Q: What does r2SCAN give for hauerite (manganese disulfide)?
A: The formation energy per atom is -0.72 eV/atom.
In the lab, it shows a formation enthalpy of -223.8 kJ/mol (hauerite, 298 K).

Q: What does HSE06 give for cubic vanadium monoxide?
A: The calculated direct band gap is 3.59 eV.

Q: What does B3LYP give for wurtzite CdS (space group P63mc) (remark: of the electrons alone, at long wavelengths)?
A: The optical index n is 2.29 and the optical anisotropy Δn is 0.0155.
In experiments on it, the refractive index is 2.5 (visible spectrum) and the size of the birefringence is 0.023 (hexagonal, at 589 nm).

Q: What does rev-vdW-DF2 give for LaB4 (space group P4/mbm)?
A: The volume per atom is 11.1 Å³ per atom.
Measurements on it find a volume of 11.21 Å³/atom (diffraction).

Q: What does r2SCAN+D3 give for kyawthuite (bismuth antimonate) (space group C2/c)?
A: The volume per atom is 12.9 Å³ per atom.
When it is measured, the volume is 12.86 Å³/atom (293 K, diffraction).

Q: What does MS2 give for dwornikite (NiSO4·H2O)?
A: The formation energy per atom is -1.24 eV/atom.

Task: estimate the MS2 result for In4Te3 (space group Pnnm).
Answer: volume per atom 31.4 Å³ per atom
Experimentally, it has a volume of 31.62 Å³/atom (diffraction).

Task: estimate the PBE result for spinel zinc gallate (space group Fd-3m).
Answer: lattice constant a 8.448 Å
Experiment gives it a = 8.331 Å (spinel, single crystal).

Q: What does B3LYP give for green phase BaDy2CuO5 (remark: 4f moments left out)?
A: The m_spin(Cu) is 0.67 μ_B.

Task: estimate the DD-RSH-CAM with spin-orbit coupling result for B2 cesium iodide (geometry: r2SCAN-rVV10).
Answer: calculated band gap Eg 6.09 eV
Measurements on it find a band gap of 6.3 eV (B2 (CsCl-type)).

Task: estimate the LAK result for BiMnO3 (space group C2/c).
Answer: magnetization M 0.80 Bohr magnetons per atom
In the lab, it shows a saturation moment per atom of 0.72 μB (monoclinic perovskite).

Q: What does optB88-vdW give for Nd3Ga3Ge2O10S3 (space group P-62c) (remark: 4f levels left out)?
A: The calculated band gap Eg is 3.00 eV.

Q: What does r2SCAN give for SrAuSi3 (space group I4mm)?
A: The formation energy per atom is -0.37 eV/atom.

Task: estimate the HSE06 result for penroseite (nickel diselenide).
Answer: calculated direct band gap 1.90 eV

Q: What does SCAN give for Ba6Al4(B6O13)(B6O14)(BO3)2 (space group P-1)?
A: The formation energy per atom is -2.99 eV/atom.

Task: estimate the PBE0 result for Ag2PdO2 (space group Immm) (at the r2SCAN geometry).
Answer: calculated direct band gap 2.99 eV

Task: estimate the optB86b-vdW result for Mg2Cu (space group Fddd).
Answer: formation energy per atom -0.11 eV/atom
Measurements on it find a formation enthalpy of -29.5 kJ/mol (orthorhombic, 298 K).

Q: What does r2SCAN give for nickel(II) carbonate (NiCO3) (space group R-3c)?
A: The volume per atom is 8.9 Å³ per atom.
As measured, NiCO3 (R-3c) has a volume of 8.98 Å³/atom (diffraction).

Q: What does rVV10 give for Ru3Sn7 (space group Im-3m)?
A: The formation energy per atom is -0.13 eV/atom.

Task: estimate the HSE06+D3 result for half-Heusler titanium cobalt antimonide.
Answer: TD 462 K
Measurements on TiCoSb (F-43m) find a Debye temperature of 417 K (half-Heusler, from elastic constants, sound velocity measurement).

Q: What does BLYP give for Heusler Rh2MnGe (space group Fm-3m) (remark: in its own antiferromagnetic order)?
A: The magnetization M is 0.00 Bohr magnetons per atom.
As measured, it has a net moment of 1.16 μB/atom.

Task: estimate the HSE06+D3 result for tetragonal potassium dioxide (space group I4/mmm) (remark: in its own antiferromagnetic order).
Answer: magnetization M 0.00 Bohr magnetons per atom

Task: estimate the BLYP result for cerussite (lead carbonate) (space group Pnma).
Answer: formation energy per atom -1.41 eV/atom
Experimentally, PbCO3 (Pnma) has a formation enthalpy of -699.2 kJ/mol (cerussite, 298.15 K).

Task: estimate the revPBE result for perovskite lanthanum scandate.
Answer: volume per atom 13.8 Å³ per atom
In experiments on it, the volume is 13.31 Å³/atom (diffraction).

Q: What does r2SCAN+D3 give for B2 RhGa (space group Pm-3m)?
A: The formation energy per atom is -0.76 eV/atom.
Experiment gives it a formation enthalpy of -146.4 kJ/mol (powder, high-temperature direct synthesis calorimetry).

Q: What does PBE+D3 give for Zn2In2S5 (space group R3m)?
A: The lattice constant a is 3.871 Å and the unit cell dimension c is 45.413 Å.
Experiment gives it a = 3.85, c = 46.27 Å (IIIa, 300 K).

Q: What does vdW-DF3-opt2 give for ferroelectric tin hypothiodiphosphate?
A: The volume per atom is 22.7 Å³ per atom.
When it is measured, the volume is 22.86 Å³/atom (diffraction).

Q: What does r2SCAN0 give for CsErZnTe3 (space group Cmcm)?
A: The lattice constant a is 4.388 Å, the lattice constant b is 17.073 Å and the unit cell dimension c is 11.614 Å.
In the lab, it shows a = 4.36, b = 16.706, c = 11.534 Å (153 K, diffraction, on the paper's own axes).

Task: estimate the r2SCAN result for layered perovskite distrontium ruthenate.
Answer: aggregate shear modulus 77.5 GPa, aggregate Young's modulus 198 GPa, elastic constant C11 308 GPa, elastic constant C12 61.6 GPa, elastic constant C13 80.5 GPa and elastic constant C33 255 GPa
In the lab, it shows a shear modulus of 66.79 GPa (single crystal, 295 K), a C11 of 232 GPa (single crystal, 300 K, resonant ultrasound spectroscopy), a C12 of 128 GPa (single crystal, 4 K, pulse-echo ultrasound), a C13 of 85 GPa (tetragonal layered perovskite, single crystal, 4 K, resonant ultrasound spectroscopy) and a C33 of 257.2 GPa (tetragonal layered perovskite, single crystal, 4 K, resonant ultrasound spectroscopy).

Task: estimate the r2SCANh result for tetragonal BaTiO3 (space group P4mm).
Answer: formation energy per atom -3.43 eV/atom
In the lab, it shows a formation enthalpy of -1653 kJ/mol (298 K).

Task: estimate the MS2 result for spinel zinc cobaltite (remark: without LO-TO splitting).
Answer: highest optical phonon frequency at Γ 727 cm⁻¹
Measurements on ZnCo2O4 (Fd-3m) find a highest zone-centre phonon of 717.8 cm⁻¹ (film, resonance Raman).

Q: What does HSE06 give for trirutile-type nickel tantalate (r2SCAN+U relaxed structure) (remark: on the structure from r²SCAN+U)?
A: The high-frequency dielectric constant is 4.81.